| Formula | Space group | System | Method | Remark | Result | lab value |
|---|---|---|---|---|---|---|
| SbAsNb2O8 | Pm | - | PBE+D3(BJ) | - | average distance between As and its 4 nearest neighbours 1.960 Å; average distance between Sb and its 4 nearest neighbours 2.145 Å | - |
| rhombohedral Ge$_3$Si$_3$N$_8$ | R3, No. 146 | boron at the silicon position, substituted fraction x = 1/6 | DFT-LDA | doubtful: it includes the strain energy of another functional's geometry | substitution energy 2.70 eV | - |
| Hf2SSeTe2 | P3m1, no. 156 | neutral hydrogen interstitial (H_i), supercell size: 24 atoms, reference: pure elements | PET-MAD-S 1.6 (machine-learned potential) | doubtful: it includes the strain energy of another functional's geometry | formation energy E$_f$ 1.03 eV | - |
| monoclinic MoWS$_4$ | C2/m, No. 12 | freestanding sheet, layer count 2 | HSE06 hybrid DFT | - | theoretical direct band gap 2.223 eV | bulk MoWS4 (alloy, P63/mmc): smallest direct gap 1.92 eV (80 K, reflectance) |
| BiScInSbTe$_6$ | - | freestanding sheet | HSE06 hybrid DFT | doubtful | ionization potential (IP) 5.38 eV | - |
| NiAg3In8 | P422 | - | DFT (PBE) | - | formation energy -0.04 eV per atom | - |
| monoclinic In$_4$Ga$_2$TeSe$_5$ | Cm, No. 8 | freestanding sheet, 1L | r2SCAN+rVV10 | doubtful: it includes the strain energy of another functional's geometry | formation energy -0.54 eV per atom | - |
| Zn2AsI | P3m1 | (11-20) surface, 8.3 Å film | DFT (PBEsol) | - | electron affinity 3.62 eV | - |
| orthorhombic PtNiGeSi(010) surface | Pmc2$_1$, No. 26 | 17.7 Å thick film | DFT (PBE) | doubtful: it includes the strain energy of another functional's geometry | surface formation energy 1.71 J m-2 | - |
| tetragonal VRh$_2$Sn(100) surface | I4/mmm, No. 139 | 4.0 Å thick film | r2SCAN meta-GGA | - | net spin moment 0.11 μB per atom | - |
| MgAg$_3$ | - | (111) surface slab, roughly 7 Å in thickness, outermost Mg sites occupied by Cd | DFT-LDA | doubtful | DOS within ~0.2 eV of E$_F$ 0.389 states/eV per atom | - |
| orthorhombic Ag$_3$Sn | - | - | DFT (PBE) | - | DOS within ~0.2 eV of E$_F$ 0.273 states/eV per atom | - |
| diamond cubic Si(001) surface | - | H-terminated 10.9 Å slab | HSE06@PBE | - | theoretical VBM–CBM gap 1.82 eV | bulk Si (diamond, Fd-3m): band gap 1.12 eV (300 K) |
| hexagonal TiNbAlC | P$\bar{6}$m2, No. 187 | nitrogen at the carbon position, doped with 25% nitrogen | r2SCAN meta-GGA | - | unit-cell parameter a 3.054 Å; lattice constant c 13.88 Å; mean dopant–neighbour distance over the 6 closest atoms 2.138 Å; volume change per atom -0.973 % | - |
| trigonal Al$_2$PSb(11$\bar{2}$0) surface | P3m1, No. 156 | 14.3 Å thick film | HSE06@PBE | - | ionization potential (IP) 5.03 eV | - |
| tetragonal HfTiO$_4$(100) surface | I$\bar{4}$m2, No. 119 | 7.8 Å thick film | PBE+U | - | electron affinity 3.51 eV | - |
| orthorhombic Sb$_2$S$_3$ | Pnma, No. 62 | - | DFT-LDA | - | CBM effective mass 0.53 m0 | - |
| ferroelectric LiNbO3 | R3c | neutral Li-on-Nb antisite, 40-atom cell | DFT-LDA | - | theoretical largest energy gap near the Fermi level 3.271 eV; theoretical highest occupied to lowest unoccupied eigenvalue gap 0.000 eV | undoped LiNbO3 (R3c): band gap 3.9 eV |
| tetragonal IrO$_2$ | P4$_2$/mnm, No. 136 | neutral iridium vacancy, periodic cell with 24 atoms | DFT-LDA | - | DOS within ~0.4 eV of E$_F$ 0.548 states/eV per atom | - |
| alpha-SnSe | - | freestanding sheet, layer count 2 | HSE06 hybrid DFT | - | theoretical direct band gap 1.427 eV | bulk SnSe (Pnma): smallest direct gap 1.3 eV |
| cubic W$_3$Ni(111) surface | Pm$\bar{3}$m, No. 221 | 8.9 Å thick film | DFT (PBE) | doubtful: it includes the strain energy of another functional's geometry | surface formation energy 2.78 J m-2 | - |
| tetragonal NbTiO$_4$(100) surface | I$\bar{4}$m2, No. 119 | 7.8 Å thick film | DFT (PBEsol) | doubtful | DOS within ~0.2 eV of E$_F$ 0.178 states/eV per atom | - |
| trigonal HfSeS | P3m1, No. 156 | aluminum at the hafnium position (site 1 of 2), substituted fraction x = 1/8 | r2SCAN meta-GGA | doubtful | total magnetic moment per cell 0.002 μ_B; largest local magnetic moment (spin contribution) 0.000 μ_B | - |
| monoclinic InGaAlP$_3$(010) surface | Cm, No. 8 | 6.0 Å thick film | HSE06@PBE | - | theoretical VBM–CBM gap 1.35 eV | - |
| CsCl | Pm-3m | (110) surface, 16.8 Å film | DFT (PBE) | doubtful: it includes the strain energy of another functional's geometry | surface formation energy 0.09 J m-2 | - |
| ScB$_2$ | - | (11$\bar{2}$0) surface slab, roughly 8 Å in thickness, outermost Sc sites occupied by Mg | DFT (PBEsol) | - | work function Φ 4.45 eV | - |
| trigonal Cd$_3$Zn$_3$S$_5$Se | P3m1, No. 156 | bismuth at the sulfur position (site 3 of 5), substituted fraction x = 1/15 | HSE06 hybrid DFT | - | theoretical largest energy gap near the Fermi level 0.910 eV; theoretical highest occupied to lowest unoccupied eigenvalue gap 0.000 eV | - |
| monoclinic Cu$_5$Zn$_2$ | C2/m, No. 12 | - | DFT-LDA | doubtful: it includes the strain energy of another functional's geometry | formation energy -0.05 eV per atom | - |
| monoclinic BiS$_2$(001) surface | C2/m, No. 12 | 4.4 Å thick film | DFT (PBEsol) | - | ionization potential (IP) 5.54 eV | - |
| La8Te | P-62m | neutral La vacancy (12-fold site), 27-atom cell | DFT (PBEsol) | - | DOS within ~0.4 eV of E$_F$ 1.427 states/eV per atom | - |
| rhombohedral In$_2$GaAlAs$_4$ | R3m, No. 160 | neutral arsenic vacancy (next to 1 Ga and 3 In), 32-atom cell, chemical potentials of the pure elements | r2SCAN meta-GGA | doubtful | formation energy E$_f$ 2.64 eV | - |
| monoclinic Hf$_2$ZrTiO$_8$ | Pm, No. 6 | neutral oxygen vacancy (next to 2 Hf and 1 Zr), 24-atom cell, chemical potentials of the pure elements | DFT (PBEsol) | - | formation energy E$_f$ 6.14 eV | - |